Calculated properties

crystal	symmetry	case	functional	result	measured
Ta	Im-3m, no. 229	substitutional Y, doped with 1.85% yttrium	r²SCAN	cell length a 3.314 angstrom; average bond length at the dopant site (8 nearest neighbors) 3.001 angstrom; relative change in volume per atom 0.652 %	-
Cu3Si	Pmmn, no. 59	-	PBEsol	cell length a 4.077 angstrom; b 5.117 angstrom; cell parameter along the c axis 4.424 angstrom	-
Ir3Mn	I4/mmm, no. 139	Fe at the Mn position, 1-in-8 replacement	r²SCAN	cell length a 3.816 angstrom; cell parameter along the c axis 7.651 angstrom; average bond length at the dopant site (12 nearest neighbors) 2.692 angstrom; relative change in volume per atom -0.160 %	-
CdHg2Se4Sn	Pmn2_1, no. 31	-	HSE06	cell length a 8.769 angstrom; b 7.570 angstrom; cell parameter along the c axis 7.547 angstrom; mass density 6.286 g/cm³; average nearest-neighbor distance 2.686 angstrom; minimum distance between any two atoms 2.652 angstrom	-
Mg2RhNiSb2	C2/c	Bi substituting for Sb, 1 in 8	r²SCAN	cell length a 8.572 angstrom; b 12.44 angstrom; cell parameter along the c axis 6.019 angstrom; average bond length at the dopant site (10 nearest neighbors) 2.960 angstrom; relative change in volume per atom 0.837 %	-
Al7As5GaP3	Pm, no. 6	Cd at the Al position (site 6 of 7), 1-in-14 replacement	r²SCAN	cell length a 9.773 angstrom; b 3.942 angstrom; cell parameter along the c axis 9.771 angstrom; average bond length at the dopant site (4 nearest neighbors) 2.582 angstrom; relative change in volume per atom 1.202 %	-
CTi2	R-3m, no. 166	N at the C position, 1-in-12 replacement	r²SCAN	cell length a 3.073 angstrom; cell parameter along the c axis 14.45 angstrom; average bond length at the dopant site (6 nearest neighbors) 2.086 angstrom; relative change in volume per atom -0.462 %	-
IrTaZn2	F-43m, no. 216	Al at the Zn position (next to 4 Ir and 4 Zn), 1-in-16 replacement	r²SCAN	cell length a 6.189 angstrom; average bond length at the dopant site (8 nearest neighbors) 2.668 angstrom; relative change in volume per atom 0.350 %	-
I3SbZn3	Pm, no. 6	-	PBEsol	cell length a 7.128 angstrom; b 4.363 angstrom; cell parameter along the c axis 7.461 angstrom	-
TaPd6Te	P4/mmm	Pt substituting for Pd (next to 8 Pd and 4 Ta), 1 in 24	r²SCAN	cell length a 3.967 angstrom; cell parameter along the c axis 8.221 angstrom; average bond length at the dopant site (12 nearest neighbors) 2.759 angstrom; relative change in volume per atom 0.103 %	-
CaMgP2Sr	-	(110) thin film, film thickness ~8 Å, plane indexed on the ordered lattice	PBEsol	cell length a 6.926 angstrom; b 8.503 angstrom; average nearest-neighbor distance 2.638 angstrom; geometric thickness (center to center of the outermost atoms) 7.505 angstrom	-
Nb5V	C2/m	-	PBEsol	cell length a 4.586 angstrom; b 13.61 angstrom; cell parameter along the c axis 3.233 angstrom; mass density 8.486 g/cm³; average nearest-neighbor distance 2.743 angstrom; β angle of the conventional unit cell 90.25 deg	-
Cl3K2Rb	Immm, no. 71	-	r²SCAN	cell length a 4.517 angstrom; b 6.417 angstrom; cell parameter along the c axis 13.59 angstrom	-
GeNiRh2	Fm-3m, no. 225	-	r²SCAN	cell length a 5.917 angstrom	-
Bi2BrClO2	-	freestanding sheet, in-plane strain ε_xx = ε_yy = -2%	PBEsol	cell length a 3.794 angstrom; geometric thickness (center to center of the outermost atoms) 5.600 angstrom	-
Bi2IO4Yb	P4/mmm, no. 123	N at the O position, 1-in-16 replacement	r²SCAN	cell length a 3.895 angstrom; cell parameter along the c axis 9.699 angstrom; average bond length at the dopant site (4 nearest neighbors) 2.292 angstrom; relative change in volume per atom 0.058 %	-
Ga6NbTi	P4/mmm, no. 123	Si at the Ga position (next to 8 Ga and 4 Nb), 1-in-24 replacement	r²SCAN	cell length a 3.761 angstrom; cell parameter along the c axis 8.751 angstrom; average bond length at the dopant site (12 nearest neighbors) 2.810 angstrom; relative change in volume per atom -0.493 %	-
Tl3TaS4	I-43m	-	r²SCAN	cell length a 7.747 angstrom	a = 7.67 Å (diffraction)
LaMgSn	I4/mmm, no. 139	-	r²SCAN	cell length a 4.581 angstrom; cell parameter along the c axis 16.58 angstrom	-
As3InPd4Sr2	C222, no. 21	La at the Sr position, 1-in-6 replacement	r²SCAN	cell length a 6.183 angstrom; b 6.191 angstrom; cell parameter along the c axis 10.73 angstrom; average bond length at the dopant site (17 nearest neighbors) 3.414 angstrom; relative change in volume per atom -0.260 %	-
Cu3S2Te2V	Cmm2, no. 35	-	r²SCAN	cell length a 7.798 angstrom; b 8.200 angstrom; cell parameter along the c axis 5.619 angstrom; mass density 5.184 g/cm³; average nearest-neighbor distance 2.323 angstrom; mean Te–neighbor distance (4 nearest neighbors) 2.565 angstrom	-
La2O7Zr2	Fd-3m, no. 227	S at the O position (next to 4 La), 1-in-28 replacement	r²SCAN	cell length a 10.96 angstrom; average bond length at the dopant site (4 nearest neighbors) 2.616 angstrom; relative change in volume per atom 4.276 %	-
FeCo3	P-3m1	-	PBEsol	cell length a 2.449 angstrom; cell parameter along the c axis 15.70 angstrom; mass density 9.472 g/cm³; average nearest-neighbor distance 2.406 angstrom; minimum distance between any two atoms 2.338 angstrom	-
Cd2ZnTe3	Pm	-	r²SCAN	cell length a 7.869 angstrom; b 4.518 angstrom; cell parameter along the c axis 11.11 angstrom	-